Computed values

the LiSbSe2 (010) surface in No. 11 (thickness t = 8.6 Å) was studied in revPBE+D3(BJ), where its ionization potential equals 4.96 eV.

A (10-10) film of GaN (about 14 Å thick) was studied in PBE+D3, where its ionization potential equals 5.61 eV.

Within HSE06@PBE, the ordered Sn0.25Si0.75 (100) surface in No. 31 (H-passivated thin film, t = 10.1 Å) is found to have an ionization potential of 4.94 eV.

the TiGe2O6 (001) surface in No. 5 (thickness t = 17.3 Å) was studied in hybrid DFT (HSE06), where its ionization potential equals 9.42 eV.

Within r2SCAN+D3(BJ), a sheet of monoclinic GeAs in C2/m (1 layer) is found to have an ionization potential of 5.48 eV.

The (100) surface of ZrO2 in P42/nmc (7.2 Å film) was studied in DFT-PBEsol, where its ionization potential equals 5.88 eV.

the Li2ClF (110) surface in No. 123 (thickness t = 11.8 Å) was studied in AM05, where its ionization potential equals 7.22 eV.

Within DFT-PBEsol, the (001) surface of LiAlO2 in P41212 (7.8 Å film) is found to have an ionization potential of 6.34 eV.

Within LAK, the Pb3SeTe2 (110) surface in No. 139 (thickness t = 12.7 Å) is found to have an ionization potential of 4.58 eV.

Within DFT (r2SCAN), the (010) surface of Sn2Sb2Se5 in Cm (11.8 Å film) is found to have an ionization potential of 4.88 eV.

the AgO4I (110) surface in No. 121 (thickness t = 14.7 Å) was studied in DFT-PBE, where its ionization potential equals 6.76 eV.

Within r2SCAN+D3(BJ)-ATM, a (010) thin film of ZnHg2Te3 (roughly 13 Å in thickness, corresponding to a {110} face of the cubic parent) is found to have an ionization potential of 5.04 eV.

the ordered Sr0.5Ca0.5Cd2Sb2 (010) surface in No. 12 (thickness t = 7.0 Å) was studied in DFT-PBEsol, where its ionization potential equals 4.10 eV.

Within DFT (LDA), a (0001) thin film of Si3N4 (thickness ~7 Å, As replacing the outermost N atoms) is found to have an ionization potential of 5.52 eV.

Within HSE06@PBE, the AgLiF2 (110) surface in No. 122 (thickness t = 9.2 Å) is found to have an ionization potential of 7.78 eV.

Within hybrid DFT (HSE06), a 2D slab of BiSbSTe2 in No. 160 (3L) (remark: doubtful) is found to have an ionization potential of 4.21 eV.

Within rVV10, the fluorite CdF2 (111) surface (thickness t = 15.6 Å) is found to have an ionization potential of 8.35 eV. Experimentally, CdF2 (Fm-3m) has an ionisation energy of 11.7 eV (photoemission threshold, Ar-sputtered and annealed surface, UPS).

the Zn3Cd3TeS2Se3 (10-10) surface in No. 157 (thickness t = 12.6 Å) was studied in DFT (LDA), where its ionization potential equals 5.81 eV.

A sheet of Ge2SbAlSe5 in P3m1 (1 layer) was studied in DFT-PBEsol (remark: doubtful), where its ionization potential equals 4.56 eV.

the ordered Mg0.5Zn0.5Te (11-20) surface in No. 160 (thickness t = 11.0 Å) was studied in DFT (r2SCAN), where its ionization potential equals 5.73 eV.

Within PBE+D3(BJ), the ordered In0.5Al0.5P0.5As0.5 (11-20) surface in No. 160 (thickness t = 12.4 Å) is found to have an ionization potential of 5.11 eV.

the AlZnScO4 (11-20) surface in No. 160 (thickness t = 4.8 Å) was studied in DFT (r2SCAN), where its ionization potential equals 5.98 eV.

A 2D slab of Bi3SbS2Te4 in No. 8 (2L) was studied in r2SCAN+D4 (remark: doubtful), where its ionization potential equals 4.99 eV.

the ZnHgCdTe3 (100) surface in No. 44 (thickness t = 9.0 Å) was studied in HSE06@PBE, where its ionization potential equals 5.50 eV.

A 2D slab of AlN was studied in DFT (r2SCAN), where its ionization potential equals 5.56 eV.

the cubic ZnTe (110) surface (thickness t = 19.3 Å) was studied in r2SCAN+D3(BJ), where its ionization potential equals 5.36 eV. Measurements on it find an ionisation energy of 5.76 eV ((110) face).

The (100) surface of SiGeO4 in Cmmm (9.2 Å film) was studied in optB88-vdW, where its ionization potential equals 7.95 eV.

A 2D slab of ordered W0.5Mo0.5S2 in No. 8 (layer count 1) was studied in HSE06@PBE, where its ionization potential equals 6.04 eV.

the SiO2 (010) surface in No. 9 (thickness t = 13.2 Å) was studied in PBE+D3(BJ), where its ionization potential equals 6.55 eV. Measurements on SiO2 (amorphous) find an ionisation energy of 9.4 eV.

Nb substituting for Ti in a sheet of CdTiCl6 (1 in 4) was studied in DFT-PBE, where its ionization potential equals 5.62 eV.

Within DFT-PBEsol, the CaLi2SiO4 (100) surface in No. 121 (thickness t = 10.1 Å) is found to have an ionization potential of 6.88 eV.

the ordered Ge0.5Sn0.5O2 (001) surface in No. 14 (thickness t = 10.3 Å) was studied in revPBE, where its ionization potential equals 6.88 eV.